Simulation summary

Mg2Ge2N3Cl3 [R3] by LDA => average electron effective mass 0.36 m₀
orthorhombic Li4ZrS3O [Cmc21, #36], -0.8% uniaxial strain along [100] by HSE06@PBE => calculated minimum direct band gap 3.883 eV
Co3NiSi8 [Cmmm] by PBEsol => cell volume per atom 13 Å³/atom
monoclinic PdCrO2 [C2/m, #12], +3% uniaxial strain along [010], other dimensions held by HSE03 => maximum site-projected spin moment 2.359 μB [expt.: PdCrO2 (R-3m): ordered moment 2.2 μB (for Cr, at 2 K, by neutron diffraction, on a single crystal)]